Calculated properties

Within G0W0+BSE, CO2 (space group P42/mnm) (at 4 GPa) is found to have an E_b^exc of the direct-exciton ground state of 4.259 eV and a 589 nm refractive index with excitonic contributions included of 1.572. Experiment gives CO2 (solid, Pa-3) at ambient pressure a refractive index of 1.41 (at 589 nm).
Within r2SCAN meta-GGA, BaHf4O9 (space group Pmmn) is found to have a density ρ of 7.935 g/cm^3, an average nearest-neighbour interatomic distance of 2.045 Å, an a-axis lattice constant of 3.965 Å, a b-axis lattice constant of 15.70 Å, a cell parameter along the c axis of 6.691 Å and a mean Hf-site bond distance (CN = 6) of 2.088 Å.
Within TPSS, TiO2-B (uniaxially strained by -1% along [100]) is found to have a theoretical E_g^dir of 3.060 eV. When unstrained TiO2 (anatase, I41/amd) is measured, the smallest direct gap is 3.5 eV.
CrPt4PdP (space group P4/mmm) was studied in r2SCAN+rVV10, where its net magnetic moment μ equals 0.49 Bohr magnetons per atom.
H8TiAs2F6 (space group P-3m1, No. 164) was studied in DFT-LDA (remark: doubtful), where its harmonic average of the effective mass of holes over crystal directions equals 9.161 m₀.
CF5NS2 (space group P-1, No. 2) (pressurized to 3 GPa) was studied in HSE06+D3, where its theoretical energy band gap equals 4.57 eV.
AlB2-type MnB2 was studied in CHGNet 0.3.0 (machine-learned potential) (remark: not the ground state), where its Voigt–Reuss–Hill shear modulus equals 28.16 GPa, its Young's modulus (Voigt–Reuss–Hill average) equals 82.09 GPa, its elastic stiffness coefficient c11 equals 456.3 GPa, its elastic stiffness coefficient c12 equals 324.5 GPa, its elastic stiffness coefficient c13 equals 273.9 GPa and its elastic stiffness coefficient c33 equals 336.3 GPa.
TaNb3Ru2Si4 (space group Cm, No. 8) was studied in PET-OMat-S (machine-learned potential), where its Voigt–Reuss–Hill shear modulus equals 101.6 GPa, its Young's modulus (Voigt–Reuss–Hill average) equals 261.2 GPa, its Poisson's ratio (Voigt–Reuss–Hill average) equals 0.285, its polycrystalline P-wave velocity equals 6.347 km s⁻¹, its polycrystalline shear wave velocity equals 3.478 km s⁻¹ and its Debye temperature (elastic) equals 465.0 K.
MgGeO3 (space group R32, No. 155) was studied in r2SCAN+rVV10 (remark: doubtful), where its harmonic average of the effective mass of holes over crystal directions equals 2.586 m₀.
Within HSE06 hybrid DFT, CsZn4As3 (space group P4/mmm, No. 123) is found to have a density ρ of 5.424 g/cm^3, an average nearest-neighbour interatomic distance of 2.685 Å, an a-axis lattice constant of 4.202 Å, a cell parameter along the c axis of 10.73 Å and a mean Cs-site bond distance (CN = 20) of 4.068 Å. Measurements on it find a = 4.179, c = 10.571 Å (200 K, diffraction).
Within r2SCAN+D3(BJ), W3MoSe4Te4 (space group Pm, No. 6) (+3% equibiaxial strain in (001)) is found to have an a-axis lattice constant of 6.286 Å, a b-axis lattice constant of 3.486 Å, a cell parameter along the c axis of 13.49 Å, a density ρ of 8.280 g/cm^3, an average nearest-neighbour interatomic distance of 2.638 Å and a shortest bond length from W to its first coordination sphere of 2.509 Å.
Sb9Se4S2 (space group P-1, No. 2) was studied in r2SCAN meta-GGA, where its density of states N(E) averaged over approximately E_F ± 0.4 eV equals 0.302 states/eV per atom.
Ni2NbGe2 (space group I4/mmm, No. 139) was studied in HSE06 hybrid DFT, where its lowest Γ-point phonon frequency excluding acoustic modes (imaginary reported as negative) equals 121.6 cm-1.
FePt4PdAs (space group P4/mmm, No. 123) was studied in r2SCAN meta-GGA, where its theoretical energy band gap equals 0.00 eV.
Within DFT-LDA, MgCoPt2B (space group P4/mmm) (remark: doubtful: the cell is unstable against strain in DFT) is found to have an elastic stiffness coefficient c11 of 420.1 GPa, an elastic stiffness coefficient c12 of 109.2 GPa, an elastic stiffness coefficient c13 of 108.1 GPa, an elastic stiffness coefficient c33 of 357.9 GPa and an elastic stiffness coefficient c44 of 69.50 GPa.
NbV3O10 (space group P1, No. 1) was studied in HSE06 hybrid DFT, where its volume equals 13.3 Å3/atom.